formula, symmetry, case, theory, remark, result, experimental value
Au8ZnAl2, P-1, "(001) surface, 19.8 Å film", DFT (PBEsol), "doubtful: the cells may differ in a second way, such as a distortion that only some of them made, so their differences needn't come from the stated change", DOS within ~0.2 eV of EF 0.310 states/eV per atom, -
Ca2PdAu, -, "film with its surfaces parallel to the (010) planes, ≈9-Å-thick layer with the outermost Au substituted by Cu, indices in the ordered crystal's lattice basis", DFT (PBEsol), doubtful, DOS within ~0.2 eV of EF 0.463 states/eV per atom, -
BaMnIrAs2, I-4m2, -, DFT (PBEsol), not the ground state, DOS within ~0.2 eV of EF 0.576 states/eV per atom; spin polarization P close to the Fermi level -11.51 %; polycrystalline shear modulus in the Voigt-Reuss-Hill approximation 40.17 GPa; Young's modulus (Voigt–Reuss–Hill average) 104.0 GPa; single-crystal elastic constant C11 146.3 GPa; single-crystal elastic constant C12 63.86 GPa, -
Sr2Pt2Pd2P3(100) surface, I-4m2, 4.2 Å thick film, hybrid DFT (HSE06), -, DOS within ~0.2 eV of EF 0.486 states/eV per atom, -
LaRu, P63/mmc, "(11-20) surface, 9.7 Å film", DFT (r2SCAN), doubtful, DOS within ~0.2 eV of EF 0.614 states/eV per atom, -
La2PtPd, -, "(11-20) film, about 8 Å thick ({110} on the underlying cubic axes)", rev-vdW-DF2, -, DOS within ~0.2 eV of EF 0.669 states/eV per atom, -
hcp Ni, -, -, DFT (PBEsol), -, DOS within ~0.2 eV of EF 1.973 states/eV per atom; Fermi velocity averaged over the Fermi surface 2.011 10⁵ m/s; spin polarization P close to the Fermi level -83.49 %; maximum local spin moment 0.683 Bohr magnetons, "Ni (Fm-3m): ordered moment = 0.6 μB (for Ni, reduced to saturation at 0 K)"
Ir4CoAl5, P4/mmm, -, BEEF-vdW, -, DOS within ~0.2 eV of EF 0.217 states/eV per atom; spin polarization P close to the Fermi level 16.91 %; maximum local spin moment 0.523 Bohr magnetons, -